Simulation summary

[TPSS] hexagonal germanium(II) sulfide (space group P6_3mc): calculated minimum direct energy gap = 1.435 eV [experiment: GeS (Pnma): smallest direct gap = 1.59 eV (single crystal, 295 K, photoreflectance)]
[HSE06@PBE] rhombohedral Al2PAs (space group R3m), (0001) biaxial strain, ε = -1.2%: calculated minimum direct energy gap = 2.952 eV
[HSE03] GaB3N2P2 (space group Pmm2): calculated minimum direct energy gap = 1.952 eV
[optB88-vdW] tetragonal SrPbTi2O6 (space group P4/mmm), keeping the SrPbSn2O6 lattice: calculated minimum direct energy gap = 1.788 eV
[optB88-vdW] rhombohedral cadmium(II) carbonate (space group R-3c), keeping the ZnCO3 lattice: calculated minimum direct energy gap = 4.446 eV
[PBE+D3(BJ)] AlB3N4 (space group Imm2), at 1.5 GPa: calculated minimum direct energy gap = 2.682 eV
[DFT (PBEsol)] monoclinic Cd2SeTe (space group Cm): calculated minimum direct energy gap = 0.315 eV
[HSE03] hexagonal boron monophosphide (space group P-6m2), initially P-6m2: calculated minimum direct energy gap = 1.076 eV [experiment: BP (F-43m): smallest direct gap = 4.25 eV (film, photo- and electroreflectance)]
[revPBE] monoclinic ScInO3 (space group C2/m): calculated minimum direct energy gap = 3.158 eV
[GW (G₀W₀@PBE)] cubic HfO2 (space group Fm-3m): calculated minimum direct energy gap = 5.061 eV [experiment: HfO2 (monoclinic, P21/c): smallest direct gap = 5.61 eV (powder, 300 K, diffuse reflectance)]
[HSE06 hybrid DFT] cubic dilithium selenide (space group Fm-3m), P = 4 GPa: calculated minimum direct energy gap = 4.928 eV
[SCAN] trigonal Sc3InAl2N6 (space group P3m1): calculated minimum direct energy gap = 1.777 eV